{"formula": "ScPd6Pb2", "sg": "P-62m", "xc": "PET-MAD-S 1.6 (machine-learned potential)", "bulk modulus [GPa]": 111}
{"formula": "C20H16Br2", "sg": "P-1", "case": "(001)-plane biaxial strain: -0.75%", "xc": "HSE06+D3", "theoretical band gap [eV]": 4.23}
{"formula": "Ga2TeSe", "sg": "Ima2", "case": "(001)-plane biaxial strain: +1.5%", "lab value": "GaTe0.5Se0.5 (alloy, monoclinic, C2/m): band gap = 1.8 eV (nanostructure, photoluminescence)", "xc": "hybrid DFT (HSE06)", "theoretical band gap [eV]": 0.57}
{"formula": "PtS", "sg": "Fm-3m", "xc": "rSCAN", "remark": "doubtful: it includes the strain energy of another functional's geometry", "energy relative to the P42/mmc structure [meV/atom]": 524.2}